Crystal & Symmetry & System & measured & Theory & Remark & Result \\
\hline
cubic K₂SnBr₆ & Fm-3m & - & - & GLLB-SC & doubtful & hole eff. mass (directional harmonic avg.) 1.258 m₀ \\
HfPtSe2Te2 & P2/m & - & - & DFT (r2SCAN) & - & E_form -0.72 eV/atom \\
BaGeMoO6 & P312 & - & - & DFT-PBE & - & shear modulus (VRH average) 34.49 GPa; E_VRH 91.89 GPa; elastic modulus C11 191.9 GPa; elastic modulus C12 105.4 GPa; elastic modulus C13 46.89 GPa \\
H₂O & C222₁ & - & - & r2SCAN+D3(BJ) & - & structural energy difference relative to the I41/amd form 36.39 meV/atom \\
InGaAsSb & R3m & +2.4% (0001) biaxial strain & - & DFT-PBE & - & strain perpendicular to the (0001) plane -1.281 % \\
Ga₄PAs₃ & R3m & - & Ga4PAs3 (alloy, F-43m): band gap 1.72 eV (film, photoluminescence) & PBE0 & - & calculated bandgap energy 1.91 eV \\
Hf2W & Cmmm & +2.4% uniaxial strain along [010], other dimensions held & - & DFT-PBEsol & - & electronic DOS in a window of about ±0.2 eV centered on the Fermi energy 1.376 states/eV per atom; stress along the uniaxial loading direction (positive for tension) 5.261 GPa \\
TiAgAl & P3m1 & - & - & DFT-PBEsol & - & frequency of the lowest Γ-point optical mode (negative values denote imaginary frequencies) 54.42 cm⁻¹ \\
Ga2Sb2SeTe5 & Cm & - & - & PBE+D3(BJ) & - & V/N 27.9 Å³/atom \\
MgHf₂O₅ & Cmcm & under uniaxial strain of +0.75% in the [001] direction & - & PET-OMat-S (machine-learned potential) & - & V/N 13.5 Å³/atom \\
TaNbSi₂C₄ & P3m1 & P3m1 configuration, 20% heteroatomic pairs & - & DFT-PBEsol & - & electronic DOS in a window of about ±0.4 eV centered on the Fermi energy 0.299 states/eV per atom; energy per atom referenced to the P3m1-ordered phase with 40% unlike pairs -90.83 meV/atom \\
W₃SnS₇Se & P3m1 & - & - & rev-vdW-DF2 & - & density 6.976 g/cm³; nearest-neighbor distance averaged over all atoms 2.472 Å; a-axis lattice constant 3.290 Å; c lattice constant 24.73 Å; average distance from the Sn site to its 6 nearest neighbors 2.529 Å \\